When stannite Cu2MgSnSe4 is calculated with DFT-HSE06, the theoretical minimum direct energy gap is 0.95 eV and the theoretical band gap including spin-orbit coupling is 0.88 eV.
We ran r²SCANh on Sc2TeO6 [P321] and found that its theoretical minimum direct energy gap is 4.87 eV, its theoretical band gap including spin-orbit coupling is 4.76 eV, its ρ is 4.92 g/cm³ and its signed distance to the hull of all other phases (positive above) is -81 meV per atom.
When MgBeGe2As4 [I-42m] is calculated with DFT-HSE06, the theoretical minimum direct energy gap is 0.55 eV, the theoretical band gap including spin-orbit coupling is 0.33 eV, the ρ is 4.50 g/cm³ and the signed distance to the hull of all other phases (positive above) is 57 meV per atom.
When Ba7W4O19 [C2/m] is calculated with DFT-HSE06, the theoretical minimum direct energy gap is 4.42 eV, the ρ is 7.45 g/cm³ and the signed distance to the hull of all other phases (positive above) is 0 meV per atom.
When CdP4 [P2_1/c] is calculated with DFT-r2SCAN, the theoretical minimum direct energy gap is 0.80 eV. In experiments on it, the band gap is 1.15 eV (monoclinic, polycrystal, thermal gap from electrical measurements, resistivity and Hall constant).
We ran r²SCANh on CaGe2O5 [Pbam] and found that its theoretical minimum direct energy gap is 4.79 eV, its theoretical band gap including spin-orbit coupling is 4.79 eV, its ρ is 5.12 g/cm³ and its signed distance to the hull of all other phases (positive above) is -10 meV per atom. Experiment gives CaGe2O5 (phase not stated) a density of 4.86 g/cm³.
When MgCd4TeS4 [I-4] is calculated with DFT-HSE06, the theoretical minimum direct energy gap is 2.29 eV.
When kesterite-type Cu2ZnSnSe4 is calculated with DFT-HSE06, the theoretical minimum direct energy gap is 0.88 eV, the theoretical band gap including spin-orbit coupling is 0.81 eV, the ρ is 5.54 g/cm³ and the signed distance to the hull of all other phases (positive above) is -13 meV per atom. In experiments on it, the band gap is 0.95 eV (tetragonal (kesterite or stannite), 300 K, spectroscopic ellipsometry), the band gap is 1.0 eV (tetragonal) and the density is 5.689 g/cm³ (tetragonal).